Simulation summary

DFT (LDA) run on monoclinic Ge2 H6 K1 Rb1 [Pm] finished: volume = 15.4 Å³/atom
HSE06+D3(BJ) run on monoclinic C24H12 [P2_1/c], pressure: 1 GPa finished: volume = 8.9 Å³/atom [measured: C24H12 (P21/c) at ambient pressure: volume 9.85 Å³/atom (diffraction)]